hybrid DFT (HSE06) predicts that thortveitite-type Mn2P2O7 (C2/m) (on the r2SCAN+D4 structure) (remark: on the structure from r²SCAN+D4) has a high-frequency relative permittivity of 2.92.

BLYP gives monoclinic NaCeP2Se6 (P21/c) a local spin moment on Ce of 1.01 μB.

r2SCAN+D4 predicts that B1 KBr has a volume per atom of 35.6 Å3/atom. When KBr (Fm-3m) is measured, the volume is 35.69 Å³/atom (diffraction).

CAM-B3LYP gives monoclinic Na2CdGe2S6 (Cc) (r2SCAN-optimized structure) a calculated bandgap of 6.14 eV.

hybrid DFT (HSE06) predicts that pyrochlore La2Hf2O7 (remark: without LO-TO splitting) has an ω_max(Γ) of 761 cm⁻¹. Experiment gives La2Hf2O7 (Fd-3m) a highest zone-centre phonon of 755 cm⁻¹ (pyrochlore, powder, highest Raman-active mode, F2g, Raman spectroscopy).

MS2 predicts that PbTaSe2 (P-6m2) has a formation energy of -0.67 eV/atom.

PBE0 predicts that B33 ZrNi (Cmcm) has a formation energy of -0.45 eV/atom. In experiments on it, the formation enthalpy is -97.1 kJ/mol (powder, calorimetry).

vdW-DF-cx gives fcc Ca (Fm-3m) a magnetization M of 0.00 μB per atom.

DFT (PBEsol) gives orthorhombic Ba3ThSe7 (Imm2) a volume per atom of 30.6 Å3/atom.

r2SCAN+rVV10 predicts that L21 Ru2MnGe (remark: in its own antiferromagnetic order) has a magnetization M of 0.00 μB per atom.

SCAN predicts that hexagonal NbAu2 (P6/mmm) has a cell parameter a of 4.615 Å and a cell length c of 2.731 Å. In the lab, it shows a = 4.61, c = 2.72 Å (diffraction).

HSE06+D3 predicts that orthorhombic Cr3C2 (remark: in its own antiferromagnetic order) has a magnetization M of 0.00 μB per atom.